| crystal | space group | system | functional | remark | result | experiment |
|---|---|---|---|---|---|---|
| BeTe | F-43m | Se substituting for Te, 1 in 16 | r²SCAN | - | lattice parameter a 5.632 angstrom; mean distance between the dopant and its 4 nearest neighbours 2.293 angstrom; change in cell volume per atom -1.588 % | - |
| theta-CuGa2 | No. 123 | neutral missing copper atom, 24-atom cell | GGA-PBEsol | - | N(E) within ~0.4 eV of EF 0.292 states/eV per atom | - |
| SnSi2 | I-4m2 | In substituting for Sn, 1 in 10 | RPBE | doubtful: it includes the strain energy of another functional's geometry | substitutional energy 0.64 eV | - |
| Ti3CN2 | No. 164 | hafnium atom occupying a titanium lattice site (next to 6 N), 1 in 12 | GGA-PBE | - | substitutional energy 0.01 eV | - |
| gallium(II) sulfide | No. 166 | - | PBE+D3(BJ) | - | V/N 21.5 Å³/atom | GaS (P63/mmc): volume 21.57 Å³/atom (diffraction) |
| kieserite-type MgH2SeO5 | No. 15 | tellurium atom occupying a selenium lattice site, 1 in 4 | PET-MAD-S 1.6+D3(BJ) (machine-learned potential) | - | substitutional energy 0.20 eV | - |
| RuPtO4 | No. 65 | nitrogen atom occupying an oxygen lattice site (next to 1 Pt and 2 Ru), 1 in 16 | GGA-PBE | - | N(E) within ~0.4 eV of EF 0.515 states/eV per atom | - |
| C15 yttrium dialuminide | - | lanthanum atom occupying an yttrium lattice site, 1 in 8 | rev-vdW-DF2 | doubtful | N(E) within ~0.4 eV of EF 0.507 states/eV per atom | - |
| CrSiTe3 | - | sheet | HSEsol | doubtful: the k-points may have missed a band edge, or a crossing of bands | calculated largest gap near EF 1.369 eV; calculated energy separation between the highest filled and lowest empty states 1.369 eV | - |
| Tl6Sb5Bi | No. 115 | lead atom occupying a thallium lattice site (site 2 of 3), 1 in 12 | GGA-PBE | - | lattice parameter a 4.844 angstrom; cell length c 20.58 angstrom; mean distance between the dopant and its 4 nearest neighbours 3.000 angstrom; change in cell volume per atom 1.022 % | - |
| (11-20)-oriented ordered AgBr0.5I0.5 surface | No. 160 | 8.9 Å film | RPBE+D3 | doubtful: it includes the strain energy of another functional's geometry | surface energy γ 0.15 J m⁻² | - |
| CaFeP2O7 | No. 2 | neutral calcium antisite on the iron site, 44-atom cell, from the pure elements | r²SCAN | doubtful: it includes the strain energy of another functional's geometry | ΔEf -4.80 eV | - |
| ordered In0.5Ga0.5Se | No. 187 | lead atom occupying an indium lattice site, 12.5% Pb | PBE+D3(BJ) | doubtful: the moment doesn't fit the electron count, so bands are partly filled on this k-mesh | total spin magnetic moment of the cell 0.666 μ_B; largest single-site spin moment (m_max) 0.070 μ_B | - |
| GeSiN2O | - | (100) film, about 10 Å thick (on the ordered crystal's own axes), with As for the outermost N | GGA-PBEsol | - | CBM depth below vacuum 3.89 eV | - |
| GaTeCl | No. 58 | two-dimensional crystal, 1 layer | PBE+D3 | - | calculated bandgap 2.40 eV | - |
| ordered Sn0.2Ge0.8 | No. 119 | - | GGA-PBE | - | N(E) within ~0.4 eV of EF 0.092 states/eV per atom | - |
| CdZnGe2O6 | R3 | neutral Cd vacancy, 40-atom cell, from the pure elements | DFT-LDA | doubtful: it includes the strain energy of another functional's geometry | ΔEf 5.88 eV | - |
| ScNbC2 | R-3m | (11-20) surface, 6.3 Å film | PET-OMAD-S (machine-learned potential) | - | surface energy γ 3.00 J m⁻² | - |
| magnesium sulphate | No. 63 | - | r²SCAN | - | E_form -2.15 eV atom⁻¹ | formation enthalpy -1284.9 kJ/mol (298 K) |
| tetragonal SrC2 | I4/mmm | - | r²SCAN+D3(BJ) | - | V/N 18.8 Å³/atom | volume 19.09 Å³/atom (diffraction) |
| β-BiI | C2/m | - | PBE+D3 | - | calculated largest gap near EF 0.616 eV; calculated energy separation between the highest filled and lowest empty states 0.616 eV | band gap 0.12 eV (at 316 K, by angle-resolved photoemission, on a single crystal) |
| (001)-oriented SnGeSi surface | No. 12 | 10.7 Å film, hydrogen-capped | GGA-PBEsol | - | ionization potential 4.22 eV | - |
| In2Ga2AlAs5 | Cm | (010) surface, 4.1 Å film | SCAN | - | ionization potential 5.45 eV | - |
| MnZnS2 | - | (110)-oriented film, about 7 Å thick ({100} on the underlying cubic axes), with Ba for the outermost Mn | DFT-LDA | - | magnetic moment per atom 0.37 Bohr magnetons per atom | - |
| RuCoAl4 | No. 166 | - | PET-OMat-S (machine-learned potential) | - | E_form -0.31 eV atom⁻¹ | - |
| HfSeTe | - | niobium atom occupying a hafnium lattice site in a sheet, 25% Nb | SCAN | - | N(E) within ~0.4 eV of EF 0.335 states/eV per atom | - |
| hcp aluminum | No. 194 | - | PET-MAD-S 1.6 (machine-learned potential) | - | V/N 16.0 Å³/atom | Al (Fm-3m): volume 16.41 Å³/atom (diffraction) |
| silicon dicarbide | No. 164 | - | MEAM (force field) | - | V/N 8.3 Å³/atom | - |
| (11-20)-oriented HfMoN2 surface | No. 187 | 6.0 Å film | GGA-PBE | - | N(E) within ~0.2 eV of EF 0.893 states/eV per atom | - |
| (0001)-oriented Mo3TlTe3 surface | No. 176 | 4.6 Å film | GGA-PBE | - | surface energy γ 0.74 J m⁻² | - |
| Ti2BC | P21/m | - | rev-vdW-DF2 | - | N(E) within ~0.2 eV of EF 0.415 states/eV per atom | - |
| TiPBr | - | neutral P-on-Ti antisite in a sheet, 36-atom cell | DFT-LDA | doubtful | total spin magnetic moment of the cell 0.499 μ_B; largest single-site spin moment (m_max) 0.048 μ_B | - |